DFT results

DFT (r2SCAN) run on orthorhombic Ir₂MnAl (Cmcm, orthorhombic) finished: heat of formation = -0.75 eV atom⁻¹
r2SCAN+rVV10 run on RbBiO2 (C2/c) finished: modulus of rigidity = 17 GPa, Young's modulus = 44 GPa
r2SCAN+rVV10 run on cubic elemental phosphorus (Pm3̄m, cubic) finished: atomic volume = 14.4 Å³/atom [experiment: P (Cmce): volume 19.03 Å³/atom (293 K, diffraction)]
hybrid DFT (HSE06) run on monoclinic iron(IV) fluoride (P2₁/c, monoclinic) finished: HSE06 band gap reduction on ferromagnetic spin alignment = 1.13 eV, HSE06 electronic gap with all magnetic moments aligned parallel = 2.18 eV
DFT (r2SCAN) run on hexagonal KHg₂ (P6/mmm, hexagonal) finished: net magnetization = 0.00 μB/atom
a study of an altermagnet's splitting in HSE06 (with r2SCAN's k-mesh correction) run on orthorhombic LiCuFe₂S₄ (Fmm2, orthorhombic) finished: HSE06-calculated average altermagnetic (AM) splitting of opposite-spin bands = 0.099 eV
r2SCAN+rVV10 run on Ba3InN (Pm-3m) finished: heat of formation = -0.55 eV atom⁻¹
hybrid DFT (HSE06) run on tetragonal NaCaP (P4/nmm, tetragonal) finished: calculated band-gap energy = 2.10 eV
r2SCANh run on FrSrSb (P4/nmm) finished: calculated smallest direct gap = 1.94 eV, ρ = 4.85 g/cm^3
DFT (r2SCAN) run on tetragonal BaSrZr₂O₆ (I4̄2m, tetragonal) finished: atomic volume = 14.4 Å³/atom
DFT (r2SCAN) run on tetragonal Mg₃Au (P4₂/mnm, tetragonal) finished: net magnetization = 0.00 μB/atom
DFT (r2SCAN) run on eta-MoC (P63/mmc) finished: ρ = 8.67 g/cm^3, energy above the convex hull of competing phases = 258 meV/atom, cohesive energy = 6.52 eV atom⁻¹, total density of states (TDOS) at E_F = 0.36 per eV per atom [experiment: MoC (phase not stated): density 9.15 g/cm³ (calculated from X-ray cell)]
r2SCAN+rVV10 run on cubic BaFeO3 (Pm-3m) finished: calculated band-gap energy = 0.00 eV
DFT (PBE) run on hexagonal CsTiBr₃ (P6₃/mmc, hexagonal) finished: calculated band-gap energy = 0.17 eV
DFT (PBE) run on monoclinic TaOI₂ (C2/m, monoclinic) finished: atomic volume = 31.5 Å³/atom [experiment: volume 26.61 Å³/atom (293 K, diffraction)]
DFT (PBEsol) run on orthorhombic CaReO₃ (Pnma, orthorhombic) finished: largest site-resolved magnetic moment = 0.87 μ_B, J_s = 0.00 T, magnetic energy difference ΔE = E_other − E_FM (lowest-energy other order) = -109 meV per magnetic atom